{"compound": "As4 La1 Sr2 Ta1 (100)", "space_group": "C2/m", "system": "21.4 Å thick film", "method": "vdW-DF2", "remark": "doubtful", "DOS within ~0.2 eV of E_F [states/eV per atom]": 0.264}
{"compound": "S3 Si1 Zn1", "space_group": "Cc", "method": "GGA-PBEsol", "Hill-averaged shear modulus G_H [GPa]": 25.06, "Hill-averaged Young's modulus [GPa]": 60.95, "Poisson's ratio ν_H in the Hill approximation": 0.216, "longitudinal sound velocity v_l (polycrystalline) [km/s]": 4.721, "isotropic aggregate V_S [km/s]": 2.841}
{"compound": "B2 CoAl (110)", "space_group": "Pm-3m", "system": "12.0 Å thick film", "method": "r²SCAN", "work function [eV]": 4.9}
{"compound": "ordered In0.5Al0.5P0.75As0.25", "space_group": "R3m", "system": "Sn replacing Al (SnAl) (next to 3 As and 1 P), 1 of 8 replaced", "method": "GGA-PBE", "theoretical width of the largest electronic gap close to E_F [eV]": 0.712, "theoretical E_LUMO − E_HOMO [eV]": 0.000}
{"compound": "AuBiAsCl", "space_group": "R3m", "method": "PBE+D3(BJ)", "V/N [A^3/atom]": 25}
{"compound": "Al2 Mo3 Nb3", "space_group": "Pmm2", "method": "GGA-PBEsol", "unit-cell edge length a [Å]": 5.030, "lattice parameter b [Å]": 5.032, "cell parameter along the c axis [Å]": 5.026}
{"compound": "ordered ZnTe0.25Se0.75", "space_group": "P-43m", "method": "GGA-PBE", "unit-cell edge length a [Å]": 5.851}
{"compound": "Ta3NbC4", "space_group": "P4/mmm", "system": "neutral Nb vacancy, 32-atom cell", "method": "GGA-PBE", "DOS within ~0.4 eV of E_F [states/eV per atom]": 0.309}
{"compound": "Al2PAs", "space_group": "P-4m2", "method": "DFT-LDA", "unit-cell edge length a [Å]": 3.913, "cell parameter along the c axis [Å]": 5.536}
{"compound": "AlWCN", "space_group": "P3m1", "method": "GGA-PBE", "elastic stiffness coefficient c13 [GPa]": 120.7, "elastic stiffness coefficient c33 [GPa]": 419.8, "elastic stiffness coefficient c44 [GPa]": 41.75, "Poisson's ratio ν_H in the Hill approximation": 0.340, "longitudinal sound velocity v_l (polycrystalline) [km/s]": 6.165, "isotropic aggregate V_S [km/s]": 3.037}
{"compound": "spinel CdGa2O4", "system": "neutral Cd vacancy (VCd), calculated in a cell of 28 atoms", "method": "GGA-PBE", "mean radial shift ⟨Δr⟩ of the defect's first neighbours (negative if inward) [Å]": 0.053, "maximum host-atom displacement [Å]": 0.087}
{"compound": "rhombohedral GaLaO3", "method": "r²SCAN", "average electron effective mass [m_0]": 0.48}
{"compound": "ordered Cd0.75Zn0.25O (010)", "space_group": "C2/m", "system": "4.9 Å thick film", "method": "GGA-PBE", "mean nearest-neighbour distance [Å]": 2.107, "film thickness t from the outermost nuclear positions [Å]": 3.247, "minimum interatomic distance [Å]": 1.868}
{"compound": "Cd1 In1 (110)", "space_group": "P4/nmm", "system": "6.7 Å thick film", "method": "GGA-PBEsol", "work function [eV]": 4.2}
{"compound": "Pb3Ge2Si", "space_group": "P3m1", "system": "(11-20) surface, 6.8 Å film", "method": "GGA-PBE", "theoretical energy gap [eV]": 0.0}
{"compound": "Al4 Mn1 Ni3", "space_group": "P4/mmm", "method": "MACE-MPA-0 (machine-learned potential)", "Hill-averaged shear modulus G_H [GPa]": 65.42, "Hill-averaged Young's modulus [GPa]": 170.1, "elastic stiffness coefficient c11 [GPa]": 210.2, "elastic stiffness coefficient c12 [GPa]": 114.6, "elastic stiffness coefficient c13 [GPa]": 126.5, "elastic stiffness coefficient c33 [GPa]": 146.4}
{"compound": "HfSn3O8", "space_group": "Pmmm", "system": "neutral Sn vacancy (site 3 of 3), 24-atom cell", "method": "GGA-PBE", "total spin magnetic moment of the cell [Bohr magnetons]": 3.977, "maximum local spin moment [Bohr magnetons]": 0.510}
{"compound": "monoclinic KO3Cl", "space_group": "P2_1/m", "expt.": "volume = 17.05 Å³/atom (diffraction)", "method": "DFT-LDA", "V/N [A^3/atom]": 16}
{"compound": "LiAg2Br3", "space_group": "Cmmm", "system": "(010) surface, 8.4 Å film", "method": "GGA-PBEsol", "mean nearest-neighbour distance [Å]": 2.755, "film thickness t from the outermost nuclear positions [Å]": 5.768, "minimum interatomic distance [Å]": 2.608}
{"compound": "C1 Si3", "space_group": "Imm2", "system": "B replacing Si (BSi) (site 1 of 3), x_B = 8.33%", "method": "revPBE", "DOS within ~0.4 eV of E_F [states/eV per atom]": 0.102}
{"compound": "Co3 Ni1 (110)", "space_group": "P4/mmm", "system": "5.2 Å thick film", "method": "MEAM (force field)", "specific surface energy [J/m²]": 2.0}
{"compound": "Al1 In6", "system": "slab cut parallel to the (100) plane, ~12 Å thick", "method": "GGA-PBEsol", "DOS within ~0.2 eV of E_F [states/eV per atom]": 0.493}
{"compound": "VCo2NiSi2", "space_group": "Pmn21", "system": "(100) surface, 5.4 Å film", "method": "rVV10", "work function [eV]": 4.9}
{"compound": "ordered Hf0.5Zr0.5O2 (010)", "space_group": "Pc", "system": "15.7 Å thick film", "method": "GGA-PBE", "electron affinity [eV]": 3.6}